Simulation summary

At the RPA level, NaMgF3 [Pnma] (on the r2SCAN structure) shows a bulk modulus of 78 GPa. Experiment gives it a bulk modulus of 75.7 GPa (orthorhombic perovskite, single crystal, 298 K, adiabatic). According to B3LYP, Fe2VSn [Fm-3m] (remark: in its own antiferromagnetic order) has a net moment of 0.00 μB/atom. At the revPBE level, Ga4SnSe7 [Pc] shows a lattice constant a of 7.832 Å, a lattice constant b of 6.953 Å, a lattice constant c of 13.550 Å and a cell angle β of 105.37 degrees. Measurements on Ga4SnSe7 (Pc) find a = 7.577, b = 6.666, c = 13.023 Å (293 K, X-ray diffraction, on the paper's own axes). At the DFT-HSE06 level, trirutile CoTa2O6 (at the r2SCAN-D3 optimized geometry) (remark: on the structure from r²SCAN+D3, of the electrons alone, at long wavelengths) shows a refractive index of 2.19 and a birefringence of 0.0743.